DFT results

We ran r2SCAN+D3(BJ) on C18H16O2 (space group P21/c) and found that its formation energy from the elements is -0.15 eV per atom.
We ran PET-OMat-S (machine-learned potential) on CoPtFe6 (space group P-6m2) (remark: not the ground state) and found that its formation energy from the elements is 0.03 eV per atom.
When Mg2CdSn3O6 (space group Cm) is calculated with r2SCAN+D3(BJ), the formation energy from the elements is -1.83 eV per atom.
When Sr2Ni3 (space group P-3m1) is calculated with MS-B86bl, the formation energy from the elements is -0.02 eV per atom.
When Fe7Ni5 (space group Pmm2) is calculated with GGA-PBEsol, the formation energy from the elements is 0.02 eV per atom.
We ran GGA-PBEsol on Mn3Ag2 (space group I4/mmm) (remark: doubtful) and found that its formation energy from the elements is 0.22 eV per atom.
We ran BEEF-vdW on Sr3Sc4O9 (space group R3) (remark: doubtful: it includes the strain energy of another functional's geometry) and found that its formation energy from the elements is -3.34 eV per atom.
When Ni4Sn3Sb (space group Cm) is calculated with SevenNet-0 (machine-learned potential), the formation energy from the elements is -0.28 eV per atom.
We ran GGA-PBEsol on Y2Ni2Si (space group Immm) and found that its formation energy from the elements is -0.69 eV per atom.
When CaGeCl4 (space group C2/m) is calculated with rev-vdW-DF2, the formation energy from the elements is -1.75 eV per atom.
When ordered Hg0.4Mg0.6Se (space group R3m) is calculated with SCAN+rVV10 (remark: doubtful: it includes the strain energy of another functional's geometry), the formation energy from the elements is -0.92 eV per atom.
We ran PET-OMAD-S+D3(BJ) (machine-learned potential) on ordered In0.25Ga0.75S (space group R3m) and found that its formation energy from the elements is -0.68 eV per atom.
We ran r²SCAN on CsNa2Bi (space group Pmmn) and found that its formation energy from the elements is -0.52 eV per atom.
We ran r²SCAN on AuAgC4N4 (space group P2/c) (remark: doubtful: it includes the strain energy of another functional's geometry) and found that its formation energy from the elements is 0.56 eV per atom.
We ran SOGGA on NiMoH6 (space group R-3m) and found that its formation energy from the elements is 0.22 eV per atom.
When Y2RuZnC (space group P4/mmm) is calculated with r²SCAN, the formation energy from the elements is -0.51 eV per atom.
We ran GGA-PBEsol on ScMnFe2C (space group P4/mmm) and found that its formation energy from the elements is -0.22 eV per atom.
We ran SCAN on ScTaN2O (space group Fmmm) (remark: doubtful: it includes the strain energy of another functional's geometry) and found that its formation energy from the elements is -1.92 eV per atom.
When Ag3Cu4 (space group I4/mmm) is calculated with r2SCAN+D3(BJ) (remark: doubtful: it includes the strain energy of another functional's geometry), the formation energy from the elements is 0.06 eV per atom.
When CuTePSe (space group R3m) is calculated with r²SCAN, the formation energy from the elements is 0.08 eV per atom.
We ran LDA on FeCo5Mg2 (space group I4/mmm) and found that its formation energy from the elements is 0.10 eV per atom.
We ran BLYP on YSn2 (space group P6/mmm) and found that its formation energy from the elements is -0.20 eV per atom. As measured, YSn2 (Cmcm) has a formation enthalpy of -194.5 kJ/mol (direct isoperibol calorimetry).
When CaK2I4 (space group C2/m) is calculated with PET-MAD-S 1.6 (machine-learned potential), the formation energy from the elements is -1.91 eV per atom.
We ran SCAN+rVV10 on ordered PbSe0.5S0.5 (space group P-4m2) and found that its formation energy from the elements is -0.32 eV per atom.